First-principles data

compound & space group & system & method & remark & result & experimental value \\
\hline
zinc-blende GaAs & - & - & LDA & - & mean atomic volume 22.2 Å^3/atom & volume = 22.59 Å³/atom (diffraction) \\
rock-salt CaO & Fm-3m & pressurized to 16 GPa & r2SCAN & - & calculated bandgap 4.13 eV & CaO (Fm-3m) at ambient pressure: band gap = 6.9 eV (direct, optical) \\
Na & P6$_{3}$/mmc & - & PBEsol & - & density of states N(E) averaged over approximately E$_{F}$ ± 0.2 eV 0.467 states/eV per atom; Fermi-surface average of v$_{F}$ 10.51 10⁵ m/s; ħω_p (directional average) 6.040 eV; in-plane Drude plasma frequency 6.038 eV; Drude plasma energy ħω_p along the c axis 6.044 eV; bulk resistivity × MFP, directional mean 13.92 10⁻¹⁶ Ω m² & Na (Im-3m): plasma energy = 5.91 eV (from optical plasma edge, core polarisation neglected); Na (bcc, Im-3m): plasma energy = 5.71 eV (optical) \\
TiW$_{3}$ & Cmmm & - & PET-OMat-S (machine-learned potential) & - & formation energy from the elements -0.03 eV per atom & - \\
SrPd5 & P6/mmm & - & rSCAN & - & density of states N(E) averaged over approximately E$_{F}$ ± 0.2 eV 0.877 states/eV per atom & - \\
ScInN$_{2}$ & P-4m2 & -0.5% (001) biaxial strain & optB88-vdW & - & calculated direct band gap 1.978 eV & - \\
hexagonal TiB$_{2}$ & - & -4.5% (0001) biaxial strain & PBEsol & doubtful & ρ(300 K) 4.3 μΩ-cm & unstrained TiB2 (P6/mmm): resistivity = 9 μΩ cm (298 K) \\
B2 ScRu & - & -0.5% (001) biaxial strain & PBE & - & mean atomic volume 16.5 Å^3/atom & unstrained ScRu (Pm-3m): volume = 16.43 Å³/atom (diffraction) \\
B1 MgS & - & - & RPBE & - & hole effective mass m$_{h}$* harmonically averaged over directions 0.513 m_e & - \\
wurtzite BeO & - & - & PW91 & - & calculated direct band gap 7.668 eV & band gap = 10.6 eV \\
ScInGaN$_{3}$ & P3m1 & - & PET-MAD-S 1.6 (machine-learned potential) & - & formation energy from the elements -0.75 eV per atom & - \\
Al$_{2}$SbP & P-4m2 & - & WC & - & mean atomic volume 24.8 Å^3/atom & - \\
BaSb2O6 & P-31m & - & AM05 & doubtful & hole effective mass m$_{h}$* harmonically averaged over directions 3.149 m_e & - \\
cubic GaSb & - & +2.4% (001) biaxial strain & PBEsol & - & mean atomic volume 29.2 Å^3/atom & - \\
Mo$_{2}$AsN & P-6m2 & - & r2SCAN & - & elastic constant C$_{13}$ 196.0 GPa; elastic constant C$_{33}$ 528.0 GPa; elastic constant C$_{44}$ 146.2 GPa; VRH Poisson's ratio 0.276; isotropic aggregate V$_{P}$ 6.944 km/s; shear sound speed (polycrystalline) 3.864 km/s & - \\
TiO$_{2}$(B) & C2/m & - & MACE-MPA-0+D3(BJ) (machine-learned potential) & - & mean atomic volume 12.1 Å^3/atom & TiO2 (P42/mnm): volume = 10.40 Å³/atom (diffraction) \\
AlH3 & R-3c & - & PET-OMat-S (machine-learned potential) & - & mean atomic volume 8.7 Å^3/atom & AlH3 (Pnnm): volume = 9.52 Å³/atom (293 K, diffraction) \\
W3Mo & P4/mmm & - & AM05 & - & density of states N(E) averaged over approximately E$_{F}$ ± 0.2 eV 0.517 states/eV per atom & - \\
TaN & P63/mmc & - & PBEsol & without LO-TO splitting & ω$_{max}$(Γ) 674 1/cm & - \\
RuMo & R-3m & - & PBEsol & - & ρ$_{0λ}$ within the basal plane 4.122 10⁻¹⁶ Ω m²; ρ × λ parallel to the c axis 6.109 10⁻¹⁶ Ω m² & - \\
CaGaSiH & P3m1 & - & PBEsol & - & elastic constant C$_{44}$ 41.13 GPa; VRH Poisson's ratio 0.196; isotropic aggregate V$_{P}$ 5.840 km/s; shear sound speed (polycrystalline) 3.592 km/s; Θ$_{D}$ (elastic) 464.1 K & - \\
half-Heusler LiAlSi & - & -2% (110) biaxial strain & PBEsol+D3(BJ) & - & mean atomic volume 16.0 Å^3/atom & unstrained LiAlSi (F-43m): volume = 17.38 Å³/atom (diffraction) \\
TaTiNbN$_{3}$ & I4mm & in the HfTiNbN$_{3}$ lattice & PW91 & - & density of states N(E) averaged over approximately E$_{F}$ ± 0.2 eV 0.467 states/eV per atom & - \\
Zn$_{2}$STe & P-4m2 & - & PBEsol & - & modulus of rigidity (Hill average) 27.72 GPa; E$_{Hill}$ 72.41 GPa; elastic constant C$_{11}$ 108.8 GPa; elastic constant C$_{12}$ 29.40 GPa; elastic constant C$_{13}$ 50.06 GPa & - \\
rock-salt YSe & - & - & r2SCAN & - & EPC constant λ 1.073; mean free path l$_{e}$ of conduction electrons at room temperature 2.556 nm & - \\
FeSi-type PtAl & - & pressurized to 5 GPa & PBEsol & - & density of states N(E) averaged over approximately E$_{F}$ ± 0.2 eV 0.198 states/eV per atom; modulus of rigidity (Hill average) 88.30 GPa; E$_{Hill}$ 234.5 GPa; elastic constant C$_{11}$ 354.7 GPa; elastic constant C$_{12}$ 163.2 GPa; elastic constant C$_{44}$ 83.65 GPa & - \\
Rb3TaO8 & I-42m & - & PET-OMAD-S (machine-learned potential) & - & mean atomic volume 16.5 Å^3/atom & volume = 16.76 Å³/atom (diffraction) \\
rock-salt KCl & Fm-3m & - & PBEsol & - & modulus of rigidity (Hill average) 10.00 GPa; E$_{Hill}$ 25.45 GPa; elastic constant C$_{11}$ 43.66 GPa; elastic constant C$_{12}$ 6.14 GPa; elastic constant C$_{44}$ 6.38 GPa; VRH Poisson's ratio 0.273 & shear modulus = 10 GPa (cubic, polycrystal, 293 K), Young's modulus = 25 GPa (cubic, 293 K, polycrystalline average calculated from single-crystal elastic data), C11 = 40.3 GPa (at room temperature, on a single crystal), C12 = 6.6 GPa (single crystal, 300 K, adiabatic), C44 = 6.2 GPa (rock-salt, single crystal, 293 K), Poisson's ratio = 0.28 \\
fcc Ir & Fm-3m & [001] axis strained uniaxially by +2.4% & r2SCAN & - & density of states N(E) averaged over approximately E$_{F}$ ± 0.2 eV 0.891 states/eV per atom; Fermi-surface average of v$_{F}$ 8.114 10⁵ m/s; ħω_p (directional average) 10.61 eV; in-plane Drude plasma frequency 10.55 eV; Drude plasma energy ħω_p along the c axis 10.73 eV; bulk resistivity × MFP, directional mean 3.777 10⁻¹⁶ Ω m² & Ir (Fm-3m): product of resistivity and mean free path = 3.8 10⁻¹⁶ Ω m² (film, 295 K, by Fuchs' model, Fuchs-Sondheimer fit of resistivity against thickness) \\
NbCo2Al & P4/mmm & - & PBEsol & - & bulk modulus K 210 GPa & - \\
Si$_{3}$C & P-4m2 & - & Tersoff (force field) & doubtful: the cell and its end members may not have kept one structure & mixing energy relative to Si and C in the Fd-3m structure 155.6 meV per atom & - \\
TaNbSi & P3m1 & - & PBEsol & - & bulk modulus K 171 GPa & - \\